Calculated properties

We ran DFT-r2SCAN on a slab model of the (11-20) surface of LiYbPb (~10 Å thick) and found that its work function is 3.5 eV.
When neutral Vac_{P} in tetragonal SrPd2GeP (I4mm) (25 atoms per supercell) is calculated with DFT-HSE06, the density of states within about 0.4 eV of the Fermi level is 0.343 states/eV per atom.
We ran TPSSh on cubic CaSiO3 perovskite and found that its computed widest gap near the Fermi level is 5.329 eV and its computed gap between filled and empty levels is 5.329 eV.
When a (110)-oriented surface of cubic PtZnIn (F-43m) (d_slab = 8.7 Å) is calculated with DFT-r2SCAN (remark: doubtful: the k-mesh, or the interpolation on it, may be too coarse), the density of states within about 0.2 eV of the Fermi level is 0.418 states/eV per atom.
When Al substituting for In in La2Pt2In (P4/mbm) (1 in 6) is calculated with DFT-r2SCAN, the substitution energy is 0.5 eV.
We ran DFT-PBEsol on a (101)-oriented surface of tetragonal Th2Ge (I4/mcm) (d_slab = 4.6 Å) and found that its density of states within about 0.2 eV of the Fermi level is 1.171 states/eV per atom.
When RhNi3 (I4/mmm) is calculated with optB86b-vdW, the net moment is 0.6 μB/atom.
We ran DFT-r2SCAN on Sb substituting for Se in Ba5Bi2OSe (P4/mmm) (1 in 4) and found that its lattice constant a is 5.198 Å, its lattice constant c is 12.88 Å, its mean distance from the doped site to its 2 nearest neighbours is 3.354 Å and its change in volume per atom is 1.396 %.
We ran MS-PBEl on trigonal Al4P3As (P3m1) and found that its hole mass (harmonic mean over directions) is 0.399 m_e.
We ran r2SCAN+D3(BJ) on monoclinic BiSb3As4Se4 (Cm) (remark: doubtful: the cell and its end members may not have kept one structure) and found that its energy of mixing from BiAsSe and SbAsSe in the C2/m structure is 1.414 meV/atom.
When the (010) surface of Pd2InSb (P21/c) (9.4 Å film) is calculated with DFT-HSE06 (remark: doubtful), the density of states within about 0.2 eV of the Fermi level is 0.402 states/eV per atom.
Experimentally, GeO2 (P42/mnm) has a volume of 9.22 Å³/atom (diffraction). We ran DFT-r2SCAN on GeO2 (Pnma) (remark: doubtful: it relaxed to a cell whose proportions differ from the given one's by over 8%) and found that its volume is 12 Å³/atom.
When Fe_{Ir} in post-perovskite CaIrO3 (substitution level 1/6) is calculated with DFT-r2SCAN, the lattice constant a is 3.142 Å, the lattice constant b is 9.829 Å, the lattice constant c is 7.269 Å, the mean distance from the doped site to its 6 nearest neighbours is 2.017 Å and the change in volume per atom is -0.311 %.
We ran DFT-PBEsol on Mg3MnN3 (Cmcm) and found that its largest spin moment on one atom is 1.506 μB.
We ran r2SCAN+SOC on neutral Hf_{In} in hexagonal Hf6PtIn2 (P-62m) (27-atom supercell, referenced to the pure elements) and found that its defect formation energy is 0.9 eV.
We ran DFT-HSE06 on Hg_{Tl} in monoclinic Cs2TlAs (P21/m) (25% Hg doping) (remark: doubtful: a missing or small moment may come from starting with too little spin, or none) and found that its computed gap between filled and empty levels is 0.000 eV, its net spin moment of the cell is 0.000 μB and its largest spin moment on one atom is 0.000 μB.
We ran DFT-r2SCAN on the (11-20) surface of Zr4SnC2Se (P-6m2) (5.1 Å film) and found that its surface energy is 2.0 J/m2.
When Sb substituting for Te (site 3 of 4) in Nb2MoSe2Te4 (P3m1) (1 in 16) is calculated with r2SCAN+SOC (remark: doubtful: the cells may differ in a second way, such as a distortion that only some of them made, so their differences needn't come from the stated change), the density of states within about 0.4 eV of the Fermi level is 0.566 states/eV per atom.
We ran DFT-r2SCAN on tetragonal Pu2Pd2In (P4/mbm) (remark: not the ground state; doubtful: it includes the strain energy of another functional's geometry) and found that its energy of formation is -0.7 eV/atom.
When Ba_{Sr} in orthorhombic SrH2O2 (Pnma) (substitution level 1/8) is calculated with DFT-HSE06, the computed widest gap near the Fermi level is 5.736 eV and the computed gap between filled and empty levels is 5.736 eV.
When Nb substituting for V in MgVO3 (Cmcm) (1 in 8) is calculated with AM05 (remark: doubtful: it includes the strain energy of another functional's geometry), the substitution energy is 0.4 eV.
We ran AM05 on neutral Vac_{Ta} in cubic TaRhNi4 (F-43m) (24-atom supercell, referenced to the pure elements) (remark: doubtful: it includes the strain energy of another functional's geometry) and found that its defect formation energy is 6.0 eV.
We ran DFT-PBEsol on Cd_{Ag} in triclinic AgC2N2H4S (P-1) (substitution level 1/6) and found that its computed widest gap near the Fermi level is 1.439 eV and its computed gap between filled and empty levels is 0.174 eV.
We ran DFT-PBEsol on Cl_{O} (next to 2 Ru) in orthorhombic Ba2TaRuO6 (Cmmm) (substitution level 1/18) (remark: doubtful: it relaxed to a cell whose proportions differ from the given one's by over 8%) and found that its substitution energy is 2.2 eV.
We ran DFT-r2SCAN on P_{As} (site 1 of 2) in monoclinic Cd2Sn2As3Sb (C2) (substitution level 1/12) and found that its computed gap between filled and empty levels is 0.000 eV.
When a (100)-oriented surface of orthorhombic Ag2GeS3 (Imm2) (d_slab = 5.7 Å) is calculated with DFT-PBEsol, the ionization energy is 5.3 eV.
We ran HSE06+D3(BJ) on Sb_{Ti} (site 2 of 4) in trigonal HfTi4S4Se6 (P3m1) (6.25% Sb doping) and found that its density of states within about 0.4 eV of the Fermi level is 0.169 states/eV per atom.
We ran PET-OMAD-S (machine-learned potential) on Sn substituting for Ga (next to 8 Ga, 2 Mg and 2 Zn) in MgZnGa6 (P4/mmm) (1 in 24) and found that its substitution energy is 0.1 eV.
When a (100)-oriented surface of tetragonal U2Rh2In (P4/mbm) (d_slab = 7.5 Å) is calculated with DFT-PBEsol, the density of states within about 0.2 eV of the Fermi level is 2.312 states/eV per atom, the spin polarisation near the Fermi level is 69.27 % and the largest spin moment on one atom is 2.079 μB.
When neutral Vac_{Sb} in trigonal Ca2Au2AsSb (P3m1) (24 atoms per supercell) is calculated with vdW-DF-cx, the density of states within about 0.4 eV of the Fermi level is 0.129 states/eV per atom.
When rhombohedral In3Ga2As4Sb (R3m) is calculated with HISS, the computed gap between filled and empty levels is 0.000 eV.
We ran HSE12 on a (11-20)-oriented surface of rhombohedral CdIn4P4Se (R3m) (d_slab = 8.4 Å) and found that its computed smallest direct gap is 2.159 eV.